Computed values

* B2 TiRu in Pm-3m: r2SCAN meta-GGA heat of formation -0.84 eV atom⁻¹ [experiment: formation enthalpy -154 kJ/mol, or -0.7981 eV/atom (calorimetry)]
* Bi7Se9Br3 in P3, #143: r2SCAN+rVV10 heat of formation -0.47 eV atom⁻¹
* MnTcBr2Cl4 in C2, #5: r2SCAN+U heat of formation -1.12 eV atom⁻¹
* gadolinium orthoborate in P-1, #2: r2SCAN meta-GGA heat of formation -3.29 eV atom⁻¹
* Mn6OF11 in Amm2, #38: r2SCAN+U heat of formation -2.83 eV atom⁻¹
* Ti3NbC4 in I4/mmm, #139: r2SCAN meta-GGA heat of formation -0.93 eV atom⁻¹
* K2Cd(SeO3)2 in R-3m: HSE06 hybrid DFT heat of formation -1.29 eV atom⁻¹
* ThPt3B in P4mm, #99: DFT (PBE) heat of formation -0.93 eV atom⁻¹